Simulation summary

Task: estimate the DFT (r2SCAN) result for TlScS2 [No. 194] ((10-10) plane strained biaxially by -2%).
Answer: lattice constant c 14.66 Å, density 5.759 g/cm³, mean distance to the nearest neighbour 2.719 Å, shortest distance from Tl to its first shell of neighbours 3.136 Å, longest distance from Tl to its first shell of neighbours 3.154 Å and strain normal to the (10-10) plane 1.386 %
As measured, unstrained TlScS2 (P63/mmc) has a = 3.761, c = 14.942 Å (powder).

Task: estimate the DFT-PBEsol result for GeSc2SeTe3 [No. 44] (-1.5% [001] uniaxial strain).
Answer: longest distance from Se to its first shell of neighbours 2.866 Å and mean transverse strain 0.118 %

Q: What does DFT (r2SCAN) give for orthorhombic NiGe [Pnma] (+1.6% uniaxial strain along [100])?
A: The volume is 13.4 Å³ per atom.
Experimentally, unstrained NiGe (Pnma) has a volume of 13.40 Å³/atom (diffraction).

Q: What does HSE06@PBE give for NbLaO4 [No. 65] (pressurized to 1.5 GPa)?
A: The calculated smallest direct gap is 4.578 eV.
Experimentally, NbLaO4 (monoclinic fergusonite, C2/c) at ambient pressure has a band gap of 4.35 eV (powder, UV-vis diffuse reflectance).

Task: estimate the DFT-PBEsol result for W2MoSi6 [C2/m] (+1% biaxial strain in the (001) plane).
Answer: energy relative to the unstrained cell 4.346 meV/atom and mean in-plane stress, positive in tension 5.212 GPa

Task: estimate the rVV10 result for ZnGe2HfO5 [No. 156] (remark: doubtful).
Answer: lowest optical phonon at the zone centre (negative if imaginary) 13.40 cm⁻¹

Task: estimate the rSCAN result for a free-standing 2D crystal of MoSeTe (remark: doubtful).
Answer: ionization energy 5.01 eV

Task: estimate the PET-OMAD-S (machine-learned potential) result for Pt [No. 225] ((111) plane strained biaxially by -1.2%).
Answer: energy relative to the unstrained cell 3.797 meV/atom and mean in-plane stress, positive in tension -3.526 GPa

Task: estimate the DFT (r2SCAN) result for TaN [No. 194] ((0001) plane strained biaxially by -4.5%).
Answer: lattice constant a 2.776 Å, lattice constant c 6.000 Å, density 16.17 g/cm³, mean distance to the nearest neighbour 2.195 Å, shortest distance from N to its first shell of neighbours 2.195 Å and longest distance from N to its first shell of neighbours 2.195 Å
In the lab, unstrained TaN (P63/mmc) shows a = 3.048, c = 4.918 Å (diffraction). In the lab, unstrained TaN (ε, hexagonal, P-62m) shows a density of 14.3 g/cm³.

Q: What does DFT (LDA) give for WC-type NbN ((10-10)-plane biaxial strain: +2.4%, cell clamped out of plane)?
A: The density of states within about 0.2 eV of the Fermi level is 0.104 states/eV per atom.

Task: estimate the DFT-PBEsol result for BiMn2SbO6 [R3] (+0.75% biaxial strain in the (0001) plane).
Answer: lattice constant a 5.561 Å, lattice constant c 13.63 Å, density 7.323 g/cm³, mean distance to the nearest neighbour 2.023 Å, shortest distance from O to its first shell of neighbours 1.947 Å and longest distance from O to its first shell of neighbours 2.139 Å

Task: estimate the DFT-PBEsol result for NiCo3Si8 [No. 166] ((0001) plane strained biaxially by -1%).
Answer: strain normal to the (0001) plane 0.784 %

Task: estimate the PBE+D3(BJ) result for Hf2SSe3 [P-3m1] (P-3m1 order with 12% unlike pairs).
Answer: energy relative to the P3m1 order 2.510 meV/atom

Q: What does DFT-PBEsol give for Sn3GaHf5 [No. 193] (-1.5% [1-100] uniaxial strain)?
A: The density of states within about 0.4 eV of the Fermi level is 0.550 states/eV per atom, the energy relative to the unstrained cell is 3.027 meV/atom and the uniaxial stress, positive in tension is -3.199 GPa.

Task: estimate the PW91 result for a free-standing 2D crystal of ordered InTe0.25S0.75 (remark: doubtful).
Answer: ionization energy 5.67 eV

Q: What does DFT (LDA) give for Sn3MgO4 [No. 38]?
A: The electron effective mass is 0.31 electron masses.

Q: What does DFT (r2SCAN) give for B2 AlRu (pressurized to 12 GPa)?
A: The volume is 12.6 Å³ per atom.
In the lab, AlRu (Pm-3m) at ambient pressure shows a volume of 13.39 Å³/atom (diffraction).

Task: estimate the hybrid DFT (HSE06) result for GaYN2 [No. 123].
Answer: calculated band gap 0.00 eV

Q: What does DFT (r2SCAN) give for PbSn3Ge4Si4 [No. 8] (+1% [010] uniaxial strain, lateral dimensions fixed)?
A: The mean distance to the nearest neighbour is 2.479 Å, the shortest distance from Ge to its first shell of neighbours is 2.389 Å and the longest distance from Ge to its first shell of neighbours is 2.666 Å.

Task: estimate the DFT-PBEsol result for PbZrBa2O6 [No. 225] ((111) plane strained biaxially by +1%).
Answer: static dielectric constant 55.6

Q: What does DFT-PBEsol give for TiO2 [No. 152] (+0.8% [1-100] uniaxial strain)?
A: The lattice constant a is 5.743 Å, the lattice constant c is 6.249 Å, the density is 2.240 g/cm³, the mean distance to the nearest neighbour is 1.809 Å, the shortest distance from O to its first shell of neighbours is 1.808 Å and the longest distance from O to its first shell of neighbours is 1.810 Å.
As measured, unstrained TiO2 (tetragonal) has a density of 4.26 g/cm³ (colourless tetragonal form).

Task: estimate the SCAN result for Li6CTe [No. 187].
Answer: formation energy -0.17 eV per atom

Q: What does DFT-PBEsol give for LiZn4PBi2 [No. 123] (pressurized to 1.5 GPa)?
A: The lattice constant a is 4.202 Å, the lattice constant c is 11.50 Å, the density is 5.868 g/cm³, the mean distance to the nearest neighbour is 2.570 Å, the shortest distance from Zn to its first shell of neighbours is 2.523 Å and the longest distance from Zn to its first shell of neighbours is 2.971 Å.

Q: What does Vashishta (force field) give for SiO2 [No. 119] ((100)-plane biaxial strain: +1.5%, cell clamped out of plane)?
A: The energy relative to the unstrained cell is 1.736 meV/atom and the mean in-plane stress, positive in tension is 0.879 GPa.